First-principles data

carbon (R$\bar{3}$, No. 148) by WC (remark: doubtful: it includes the strain energy of another functional's geometry) => ΔE vs. the cubic diamond phase 807.7 meV per atom
AlB$_{3}$Sb$_{4}$ (P$\bar{4}$3m, No. 215), strained +4.5% in shear between [001] and [110] by HSE06@PBE (remark: doubtful: the step to a band edge, which was taken from another method's bands, may not hold here) => computed E$_{gap}$ 0.00 eV
PdSe (Fm-3m) by SCAN (remark: doubtful: it includes the strain energy of another functional's geometry) => total energy with respect to the P42/m structure 160.5 meV per atom
B1 lithium hydride, (001) plane strained biaxially by +2%, remaining dimensions unchanged by PBEsol => nearest-neighbor distance averaged over all atoms 1.990 Å, shortest center-to-vertex distance in the Li coordination polyhedron 1.990 Å, longest Li–neighbour distance in the first coordination sphere 2.030 Å
TiHfZrSr$_{3}$O$_{9}$ (Amm2, No. 38), -0.75% biaxial strain parallel to (100) by r2SCAN => orientationally averaged effective hole mass (harmonic average) 1.421 mₑ, strain energy 1.891 meV per atom, average of the two in-plane principal stresses (tension taken as positive) -2.895 GPa
Li6O2ClBr (P4/mmm), -2% biaxial strain in the (001) plane by r2SCAN => orientationally averaged effective hole mass (harmonic average) 1.178 mₑ, strain energy 3.404 meV per atom, average of the two in-plane principal stresses (tension taken as positive) -2.371 GPa
Ge7Si (P3m1), +2% biaxial strain in the (0001) plane by GFN1-xTB (tight binding) => wavenumber of the lowest-lying optical phonon at the Brillouin zone centre (negative if imaginary) 43.14 1/cm
Ge$_{5}$Si (I$\bar{4}$m2, No. 119) by MACE-MPA-0 (machine-learned potential) => atomic volume 22.7 Å³/atom
TaTe4 (P4/mcc) by PBEsol => atomic volume 28.8 Å³/atom [experimental value: TaTe4 (P4cc): volume = 28.89 Å³/atom (diffraction)]
barium lead tin oxide BaPbSn$_{2}$O$_{6}$ (P4/mmm, No. 123) by PBE => atomic volume 14.3 Å³/atom
TaAl3 (Cmmm) by optB88-vdW => wavenumber of the lowest-lying optical phonon at the Brillouin zone centre (negative if imaginary) 39.74 1/cm
SnTiAs$_{2}$Te$_{2}$ (Imm2, No. 44) by MACE-MPA-0 (machine-learned potential) => formation energy per atom -0.31 eV atom⁻¹
KNaSn7 (P3m1) by PBE => atomic volume 31.1 Å³/atom
fct PtCo, at 4.5 GPa by PBEsol => unit-cell edge length a 2.644 Å, c 3.631 Å, volumetric mass density 16.61 g cm⁻³, nearest-neighbor distance averaged over all atoms 2.606 Å, shortest center-to-vertex distance in the Pt coordination polyhedron 2.606 Å, longest Pt–neighbour distance in the first coordination sphere 2.644 Å [experimental value: PtCo (P4/mmm) at ambient pressure: a = 2.691, c = 3.684 Å (diffraction); PtCo (phase not stated) at ambient pressure: density = 15.7 g/cm³ (X-ray density)]
ordered Mg$_{0.4}$Zn$_{0.6}$O (R3m, No. 160) by PBEsol+D3(BJ) => computed E$_{gap}$ 1.30 eV [experimental value: Mg0.4Zn0.6O (alloy, wurtzite, P63mc): optical gap = 4.35 eV (film, 298 K, approximate, excitonic absorption edge, barrier layers, optical transmittance)]
GeSb$_{2}$S$_{4}$ (I$\bar{4}$m2, No. 119) by LDA (remark: doubtful: it includes the strain energy of another functional's geometry) => formation energy per atom -0.28 eV atom⁻¹
GeSi7 (P3m1) by GFN1-xTB (tight binding) => computed E$_{gap}$ 0.40 eV
S (P3221) by PET-MAD-S 1.6 (machine-learned potential) (remark: doubtful: it relaxed to a cell whose proportions differ from the given one's by over 8%) => atomic volume 27.7 Å³/atom [experimental value: S (Fddd): volume = 26.15 Å³/atom (293 K, diffraction)]
barium zirconium titanium oxide Ba$_{3}$ZrTi$_{2}$O$_{9}$ (Cmm2, No. 35), -0.8% biaxial strain parallel to (100) by PBEsol => computed E$_{g}$^dir 2.394 eV
Ta3NbTi2C6 (Pm) by SCAN (remark: doubtful: it includes the strain energy of another functional's geometry) => formation energy per atom -0.79 eV atom⁻¹
titanium niobium nitride TiNb$_{2}$N$_{3}$ (P$\bar{3}$m1, No. 164) by PET-OMAD-S (machine-learned potential) => bulk modulus K 288 GPa
Tl2MnCoBr6 (P-3m1), +1.5% biaxial strain in the (0001) plane by PBEsol => net magnetization 0.79 Bohr magnetons per atom
Ta3Zr2C5 (I4/mmm) by optB88-vdW => N(E) within ~0.2 eV of E$_{F}$ 0.304 states/eV per atom
Ta4AlC3 (P63/mmc), -2.4% biaxial strain in the (0001) plane by r²SCAN+SOC => N(E) within ~0.4 eV of E$_{F}$ 0.302 states/eV per atom
ordered GaTe$_{0.25}$Se$_{0.5}$S$_{0.25}$ (P3m1, No. 156) by LDA => orientationally averaged effective hole mass (harmonic average) 0.184 mₑ
intermetallic Sc$_{2}$ZnPb (P4/mmm, No. 123), uniaxially strained by +4.5% along [100], zero transverse strain by LDA => N(E) within ~0.2 eV of E$_{F}$ 0.742 states/eV per atom, average electron speed at the Fermi level 3.004 10⁵ m/s
ordered Sn$_{1.5}$Ge$_{0.5}$C (I$\bar{4}$m2, No. 119), uniaxially strained by +2% along [110], zero transverse strain by r2SCAN (remark: doubtful) => N(E) within ~0.2 eV of E$_{F}$ 0.054 states/eV per atom
SnSi$_{5}$Ge$_{6}$ (C2, No. 5), +2% biaxial strain parallel to (010) by PBEsol => strain energy 7.262 meV per atom, average of the two in-plane principal stresses (tension taken as positive) 2.542 GPa
hafnium tungsten nitride HfWN$_{2}$ (P$\bar{6}$m2, No. 187), -1.2% biaxial strain parallel to (0001) by PBE => lattice strain Δd/d$_{0}$ of the (0001) planes 1.034 %
sodium lithium nickel fluoride NaLi$_{2}$NiF$_{6}$ (P2$_{1}$/c, No. 14) by PBE+U => unit-cell edge length a 5.370 Å, unit-cell parameter b 5.307 Å, c 9.409 Å, β angle of the conventional unit cell 123.5 degrees
pyrochroite MnH2O2 (P-3m1) by HSE06 (remark: not the ground state) => net magnetization 1.00 Bohr magnetons per atom
CsCl-type silver fluoride, -1% biaxial strain parallel to (001) by PBE => atomic volume 13.9 Å³/atom [experimental value: unstrained AgF (Fm-3m): volume = 14.89 Å³/atom (diffraction)]